Simulation summary

Task: estimate the LDA result for Al2 Ga1 In1 N4 [Pm, no. 6].
Answer: mean electron mass 0.21 electron masses

Q: What does PBE give for Li1 S2 Sb1 [P-3m1, no. 164]?
A: The energy of formation is -0.6 eV per atom.

Q: What does SevenNet-0 (machine-learned potential) give for Co4NiSi10 [R-3m]?
A: The elastic constant C44 is 11.55 GPa, the Poisson's ratio (Hill average) is 0.454, the longitudinal speed of sound in a polycrystal is 5.929 km/s, the transverse speed of sound in a polycrystal is 1.717 km/s and the elastic Debye temperature is 248.1 K.

Q: What does PET-OMat-S (machine-learned potential) give for Fe1 Ni7 Pt6 [P4/mmm, no. 123]?
A: The elastic constant C11 is 164.9 GPa, the elastic constant C12 is 241.4 GPa, the elastic constant C13 is 184.8 GPa, the elastic constant C33 is 296.2 GPa and the elastic constant C44 is 109.5 GPa.

Q: What does r2SCAN give for La1 Na1 O6 Zr2 [P4/mmm, no. 123] (4 GPa)?
A: The calculated smallest direct gap is 3.911 eV.

Q: What does BLYP give for Ge1 O8 Si2 Sn1 [Imm2, no. 44]?
A: The mean electron mass is 0.33 electron masses.

Q: What does HSE06 give for Hf1 S8 Zr3 [Cmmm, no. 65]?
A: The calculated smallest direct gap is 0.450 eV.

Task: estimate the r2SCAN result for In2AsP [P-4m2] (+2.4% biaxial strain in the (001) plane).
Answer: lowest optical phonon at the zone centre (negative if imaginary) 63.41 cm⁻¹

Q: What does SevenNet-0 (machine-learned potential) give for bismuth antimonate (BiSbO4) [P-4m2, no. 115]?
A: The volume is 13 Å³ per atom.
As measured, BiSbO4 (C2/c) has a volume of 12.86 Å³/atom (293 K, diffraction).

Q: What does PBEsol give for Hf1 La1 N1 O2 [Pmma, no. 51]?
A: The lowest optical phonon at the zone centre (negative if imaginary) is -230.3 cm⁻¹.

Q: What does PBE give for a sheet of S1 Se1 Ti1 (isotropic in-plane strain of +1.2%)?
A: The density of states within about 0.2 eV of the Fermi level is 0.190 states/eV per atom, the energy relative to the unstrained cell is 2.247 meV/atom and the mean in-plane stress, positive in tension is 0.973 N/m.

Q: What does r2SCAN give for B4 Co2 Ni1 Pt1 [Pm, no. 6] (biaxially strained by -0.5% in the (100) plane)?
A: The density of states within about 0.2 eV of the Fermi level is 0.484 states/eV per atom, the energy relative to the unstrained cell is 0.532 meV/atom and the mean in-plane stress, positive in tension is -1.864 GPa.